Computed values

triclinic Hf3Zr4Fe2 (P-1); DFT (r2SCAN); max. atomic-sphere spin moment m_s: 1.62 μB
monoclinic CaMn2O4 (P21/m); r2SCAN+U; max. atomic-sphere spin moment m_s: 3.31 μB; energy by which the best altermagnetic configuration is favored over the best non-altermagnetic one: -1.4 meV per magnetic atom; vs measured: CaMn2O4 (orthorhombic, Pbcm): ordered moment = 3.6 μB (for Mn, 4.2 K)
monoclinic Na3Tc2O6 (C2/m); DFT (r2SCAN); max. atomic-sphere spin moment m_s: 1.37 μB
Sr3CeNp2N6 (C2/m); DFT (r2SCAN); max. atomic-sphere spin moment m_s: 2.64 μB
rhombohedral CaTiMo(PO4)3 (R3c); r2SCAN+U; max. atomic-sphere spin moment m_s: 1.66 μB; mean spin-splitting energy over the uppermost 1 eV of the occupied bands: 0.001 eV; average spin splitting in the lowest 1 eV of unoccupied states: 0.002 eV; energy by which the best altermagnetic configuration is favored over the best non-altermagnetic one: 1.2 meV per magnetic atom
orthorhombic MnInTiS3 (Cmcm); DFT (r2SCAN); max. atomic-sphere spin moment m_s: 3.78 μB
marinite Li2Co(SO4)2; r2SCAN+U; max. atomic-sphere spin moment m_s: 2.65 μB; mean spin-splitting energy over the uppermost 1 eV of the occupied bands: 0.017 eV; average spin splitting in the lowest 1 eV of unoccupied states: 0.005 eV; energy by which the best altermagnetic configuration is favored over the best non-altermagnetic one: 0.4 meV per magnetic atom; vs measured: ordered moment = 3.33 μB (for Co, 1.85 K, neutron powder diffraction)
Pu3HfO7 (Cmcm); r2SCAN+U; max. atomic-sphere spin moment m_s: 4.43 μB; energy by which the best altermagnetic configuration is favored over the best non-altermagnetic one: -4.2 meV per magnetic atom